Simulation summary

Crystal	Functional	Volume [Å³ per atom]	experiment
wurtzite copper hydride	optB86b-vdW	8	volume 8.36 Å³/atom (diffraction)
monoclinic gallium(III) selenide	MS2	25	volume 24.56 Å³/atom (diffraction)